Fe5B2Si in Fmmm, no. 69, substitutional Al impurity at the Si site (Al_Si), 1 out of 4
functional: MACE-MPA-0 (machine-learned potential)
substitution energy: 0.82 eV

niobium platinum sulfide (NbPtS4) in P-3m1, no. 164, substitutional Cl impurity at the S site (Cl_S) (next to 3 Nb), 1 out of 16
functional: MACE-MPA-0 (machine-learned potential)
remark: doubtful: it includes the strain energy of another functional's geometry
substitution energy: -0.98 eV

yttrium oxide (YO) in R-3m, no. 166, neutral O vacancy (V_O), in the yttrium-rich limit, using a cell of 28 atoms
functional: DFT (PBEsol)
formation energy: 0.60 eV

ordered InP0.8Sb0.2 in Cm, no. 8, (010) facet, 8.5 Å thick film
functional: r2SCAN meta-GGA
ionization potential: 5.28 eV

nickel silver silicide (Ni2AgSi) in P4/mmm, no. 123, (110) facet, 5.8 Å thick film
functional: HSE06 hybrid DFT
remark: doubtful: it includes the strain energy of another functional's geometry
surface energy: 1.32 J/m2

Ca3Pt2Ga9 in C2/m, neutral Ca-on-Pt antisite, 28-atom cell
functional: DFT (PBEsol)
density of states within about 0.4 eV of the Fermi level: 0.282 states/eV per atom

cubic SrTiO3 in Pm-3m, Ba substituting for Sr, 1 in 8
functional: DFT (PBEsol)
calculated widest gap near the Fermi level: 1.845 eV
calculated gap between filled and empty levels: 1.845 eV
experimental value: undoped SrTiO3 (Pm-3m): band gap 3.2 eV (powder, photoelectrochemical photocurrent spectrum)

ordered BaZn0.5Hg1.5AlGe in C2, no. 5
functional: PET-OMat-S (machine-learned potential)
formation energy: -0.33 eV/atom

OsHCl6 in C2/m, no. 12, substitutional Ir impurity at the Os site (Ir_Os), 1 out of 4
functional: DFT-LDA
remark: doubtful: it includes the strain energy of another functional's geometry
substitution energy: 0.16 eV

mercury gallium aluminum telluride (HgGaAlTe4) in I-4, no. 82, substitutional In impurity at the Hg site (In_Hg), 1 out of 5
functional: r2SCAN meta-GGA
lattice constant a: 6.265 Å
lattice constant c: 11.87 Å
mean distance from the doped site to its 4 nearest neighbours: 2.932 Å
change in volume per atom: 1.147 %

MgSn7O8 in Amm2
functional: SevenNet-0+D3(BJ) (machine-learned potential)
shear modulus (Hill average): 14.24 GPa
Young's modulus (Hill average): 36.14 GPa
Poisson's ratio (Hill average): 0.269

Au4AgZn2Al intermetallic in R-3m, no. 166, neutral Zn on the Ag site (Zn_Ag), simulation box of 32 atoms
functional: HSE06 hybrid DFT
density of states within about 0.4 eV of the Fermi level: 0.222 states/eV per atom